First-principles data

PET-OMat-S (machine-learned potential) run on NiAs-type manganese antimonide finished: average volume per atom = 20 Å³/atom; vs experimental value: volume = 21.57 Å³/atom (diffraction)
DFT (r2SCAN) run on potassium tetrachloropalladate(II) (P4/mmm, #123), Sr_K, sublattice concentration 1/8 finished: substitutional energy = -1.9 eV
BLYP run on TaMoN2 (P-3m1, #164), V_N^0, 36-atom simulation cell, with respect to the elemental phases (remark: doubtful: it includes the strain energy of another functional's geometry) finished: E_form = 1.9 eV
rSCAN run on rock-salt scandium phosphide, (001) surface, t_film = 10.5 Å finished: electron work function = 4.5 eV